Crystal, Symmetry, Case, Method, Remark, Result, expt.
PbVGe₂, "P3m1, No. 156", -, PBEsol, doubtful, DOS near EF (about ±0.4 eV) 0.659 states/eV per atom; spin polarisation near the Fermi level 25.60 %; maximum atom-resolved spin moment 2.073 Bohr magnetons, -
Ta6GaAl, Pm-3, -, PET-OMat-S (machine-learned potential), -, softest optical mode frequency at q = 0 (negative if unstable) 67.29 cm⁻¹, -
SiGe, "P6̄m2, No. 187", -1.5% equibiaxial strain in (101̄0), GFN1-xTB (tight binding), -, total energy per atom referenced to zero strain 4.992 meV atom⁻¹; mean in-plane stress σ∥ (positive = tensile) -2.309 GPa, -
RbYCdN₂, "P222, No. 16", +1.2% equibiaxial strain in (100), PBEsol, doubtful: the gap is so narrow that the bands may be inverted, CBM effective mass 0.28 m0, -
BaPbTi2O6, Pmm2, -, PBE, doubtful, harmonic average of the effective mass of holes over crystal directions 1.446 m0, -
WMoN₂, "C2/m, No. 12", uniaxial [010] strain of -0.5%, PBE, -, total energy per atom referenced to zero strain 0.480 meV atom⁻¹; uniaxial tensile stress (negative in compression) -2.544 GPa, -
TlSe-type thallium indium disulfide, -, "+3% shear, axes [001] and [100]", PBEsol, without LO-TO splitting, highest Γ-point phonon frequency 330 cm⁻¹, -
Sr₃LaMn₂O₈, "Amm2, No. 38", -, PBE+U, -, cell volume per atom 14 Å^3/atom, -
ZnCdCu₂F₈, "Cmme, No. 67", -, r2SCAN, doubtful: it includes the strain energy of another functional's geometry, energy relative to the I422 ordering -1.963 meV atom⁻¹, -
Hf₂TiVO₈, "Cm, No. 8", -, PBE0, -, magnetic moment per atom 0.1 μB per atom, -
RbAlO₂ (rubidium aluminate), "Fd3̄m, No. 227", +0.8% equibiaxial strain in (111), PBEsol, -, computed energy band gap 3.2 eV, -
NbTi₃Si₄, "Pmmm, No. 47", +0.75% equibiaxial strain in (100), LDA, -, DOS near EF (about ±0.2 eV) 0.565 states/eV per atom; total energy per atom referenced to zero strain 1.093 meV atom⁻¹; mean in-plane stress σ∥ (positive = tensile) 1.653 GPa, -
alpha-Si3N4, P31c, "+2.4% biaxial strain in the (10-10) plane, other dimensions held", PBE, doubtful, harmonic average of the effective mass of holes over crystal directions 1.473 m0, -
AlN, Fm-3m, -, WC, -, computed energy band gap 4.3 eV, "AlN (hexagonal, P63mc): band gap 6.0 eV"
c-boron nitride, -, +2% equibiaxial strain in (001), r2SCAN, -, computed energy band gap 4.4 eV, "unstrained BN (cubic, F-43m): band gap 6.0 eV"
SnSi₅Ge₆, "Cm, No. 8", "+2.4% strain along the [100] axis, no transverse cell relaxation", PBE, -, total energy per atom referenced to zero strain 5.774 meV atom⁻¹; uniaxial tensile stress (negative in compression) 3.332 GPa, -
CaHfLi₂Sn₄, "P4/mmm, No. 123", -, rev-vdW-DF2, -, stiffness matrix element C44 17.66 GPa, -
Mg₂Zn₃O₅, "Cm, No. 8", -1.5% equibiaxial strain in (001), PBE, -, CBM effective mass 0.24 m0, -
cuprite-type silver(I) oxide, -, -, r2SCAN, -, cell volume per atom 18 Å^3/atom, volume 17.98 Å³/atom (diffraction)
Zn₂GeSiN₄, "Pc, No. 7", -, r2SCAN, -, computed direct band gap 3.263 eV, -
K₂TaNbO₆, "R3m, No. 160", -3% equibiaxial strain in (112̄0), PBE, -, total energy per atom referenced to zero strain 22.78 meV atom⁻¹; mean in-plane stress σ∥ (positive = tensile) -10.14 GPa, -
Sc₂AsPO₈, "I4̄m2, No. 119", +0.75% equibiaxial strain in (001), r2SCAN, -, computed direct band gap 4.933 eV, -
ZrTiSe₄, "Pmmn, No. 59", -, r2SCAN, -, cell volume per atom 27 Å^3/atom, ZrTiSe4 (P2/m): volume 23.13 Å³/atom (diffraction)
BeBrCl, "Ima2, No. 46", -, PBE+D3(BJ), -, computed energy band gap 5.8 eV, -
WCr₂B₃, "Amm2, No. 38", "+2% (001) biaxial strain, out-of-plane dimension fixed", PBEsol, -, DOS near EF (about ±0.4 eV) 0.687 states/eV per atom; total energy per atom referenced to zero strain 16.12 meV atom⁻¹; mean in-plane stress σ∥ (positive = tensile) 13.96 GPa, -
ScBN₂, "P6̄m2, No. 187", using the AlBN₂ cell parameters, rev-vdW-DF2, doubtful, DOS near EF (about ±0.4 eV) 0.340 states/eV per atom, -
SnGeO₂, "P4mm, No. 99", -, rev-vdW-DF2, -, CBM effective mass 0.28 m0, -
CdAl2O4, Imma, -, PBEsol, -, CBM effective mass 0.29 m0, -
Cu2BrI, R3m, -, GFN1-xTB (tight binding), -, computed direct band gap 2.278 eV, -
InAlGa2S6, Cm, "+1.5% uniaxial strain along [010], other dimensions held", PBEsol, -, CBM effective mass 0.17 m0, -
Zr₄CdAlC₂, "P6̄m2, No. 187", -0.75% equibiaxial strain in (0001), LDA, -, DOS near EF (about ±0.2 eV) 0.595 states/eV per atom, -
Hg₅S₃Te₂, "I4̄m2, No. 119", -, PET-OMat-S (machine-learned potential), -, cell volume per atom 31 Å^3/atom, -